First-principles data

Formula	Space group	System	Method	Remark	Result	expt.
orthorhombic Ta3N5	-	+0.75% equibiaxial strain in (010)	MS2	-	calculated lowest direct band-gap energy E_dir 1.564 eV	-
MgZnSi2Sb3P	P1	-0.8% uniaxial strain along [001]	DD-r2SCANH	-	calculated lowest direct band-gap energy E_dir 1.325 eV	-
Ga6 S1 Se5	P3m1	-	evGW@r2SCAN	-	calculated lowest direct band-gap energy E_dir 2.443 eV	-
Li1 S2 Tl1	P-4m2	-	B3LYP	-	calculated lowest direct band-gap energy E_dir 2.127 eV	-
Ag2 As1 Cl6 K1	R-3	-	r2SCAN0	-	calculated lowest direct band-gap energy E_dir 5.271 eV	-
KTlCd2F4Cl2	I4mm	at 1 GPa	RS-DDH+SOC	-	calculated lowest direct band-gap energy E_dir 6.071 eV	-
Ag3 Bi1 O6 Tl2	C2/m	-	TASK	-	calculated lowest direct band-gap energy E_dir 2.161 eV	-
Cu2GeSSe2	Cmc21	+1.2% biaxial strain in the (010) plane	HSE	-	calculated lowest direct band-gap energy E_dir 1.012 eV; energy relative to the unstrained structure 2.294 meV atom⁻¹; mean in-plane stress σ_∥ (positive = tensile) 1.460 GPa	-
ZnCdI4	P2221	-	HSE	-	calculated lowest direct band-gap energy E_dir 3.673 eV	-
Al1 Au1 O2	Pna21	-	HSE	-	calculated lowest direct band-gap energy E_dir 3.163 eV	-
AgAlO2	P63/mmc	-	r2SCAN+D3(BJ)	-	calculated lowest direct band-gap energy E_dir 3.051 eV	-
Al1 Cu2 Ga1 O4	Pmma	-	r2SCAN+D3(BJ)-ATM	-	calculated lowest direct band-gap energy E_dir 1.843 eV	-
tetragonal zircon BiVO4	I41/amd	+0.8% equibiaxial strain in (001)	HISS	-	calculated lowest direct band-gap energy E_dir 4.328 eV	-
Cl1 Cs1 K2 O1	P4/mbm	-	HSE	-	calculated lowest direct band-gap energy E_dir 1.931 eV	-
ordered Sr0.75Ca0.25O	Pm-3m	-0.5% uniaxial deformation along [001]	RS-DDH	-	calculated lowest direct band-gap energy E_dir 5.600 eV	-
S1 Se1 Te2 Zr2	P3m1	-	mTASK	-	calculated lowest direct band-gap energy E_dir 0.660 eV	-
Ag2ZnSnS3Se	Cm	-	GW (G0W0 from HSE06)	-	calculated lowest direct band-gap energy E_dir 1.413 eV	-
SrBeSbH	P3m1	-	r2SCAN0	-	calculated lowest direct band-gap energy E_dir 3.596 eV	-
Ag2ZnSiS4	Pmn21	-	HSE	-	calculated lowest direct band-gap energy E_dir 2.585 eV	Ag2ZnSiS4 (monoclinic, Pc): band gap = 3.28 eV (direct)
Pb5SnS2Te4	Pm	-3.6% biaxial strain in the (100) plane, other dimensions held	LDA	doubtful: the gap is so narrow that the bands may be crossed or inverted	calculated lowest direct band-gap energy E_dir 0.089 eV	-
β-Si3N4	-	-0.75% uniaxial deformation along [11-20]	r2SCANh	-	calculated lowest direct band-gap energy E_dir 5.982 eV	unstrained Si3N4 (γ, spinel, Fd-3m): band gap = 5.05 eV (direct)
Ag1 Cu1 Hg1 S4 Sn1	I-4	+0.5% equibiaxial strain in (100)	B3LYP	-	calculated lowest direct band-gap energy E_dir 1.021 eV	-
Bi1 Na2 O6 Ta1	R3	-	GLLB-SC	-	calculated lowest direct band-gap energy E_dir 3.306 eV	-
MgGeO3	R32	-	B3PW91	-	calculated lowest direct band-gap energy E_dir 5.289 eV	MgGeO3 (Pbca): optical gap = 5.68 eV (polycrystal, 295 K, diffuse reflectance)
Ba3Sc2Cu2O5S2	I4/mmm	-1.5% uniaxial strain along [001]	r2SCAN+D3(BJ)-ATM	-	calculated lowest direct band-gap energy E_dir 1.982 eV	unstrained Ba3Sc2Cu2O5S2 (I4/mmm): band gap = 3.27 eV (powder, diffuse reflectance)
InAl4PAs4	R3m	+2% biaxial strain in the (0001) plane	r²SCAN	-	calculated lowest direct band-gap energy E_dir 1.505 eV	-
Br1 Cl3 Cs1 O1 Ta1	P1	-	RS-DDH+SOC	-	calculated lowest direct band-gap energy E_dir 4.440 eV	-
Al4 As4 In1 Sb1	R3m	-0.5% equibiaxial strain in (11-20)	r2SCAN+rVV10	-	calculated lowest direct band-gap energy E_dir 1.056 eV	-
Ag2 S2 Sr1	I41/amd	-2% uniaxial deformation along [110]	r²SCAN	-	calculated lowest direct band-gap energy E_dir 2.373 eV	-
Br1 In1	Cmcm	with the lattice vectors of InI	LDA (VWN)	-	calculated lowest direct band-gap energy E_dir 1.775 eV	unstrained Br1 In1 (Cmcm): smallest direct gap = 2.33 eV (2 K, polarised reflection)
S2 Se2 Te1 Zn5	R3m	+3% equibiaxial strain in (10-10)	HSE12+SOC	-	calculated lowest direct band-gap energy E_dir 0.913 eV; energy relative to the unstrained structure 14.67 meV atom⁻¹; mean in-plane stress σ_∥ (positive = tensile) 3.331 GPa	-
Cl1 F1 Rb1	I4/mmm	with the lattice vectors of KClF	B1WC	-	calculated lowest direct band-gap energy E_dir 4.696 eV	-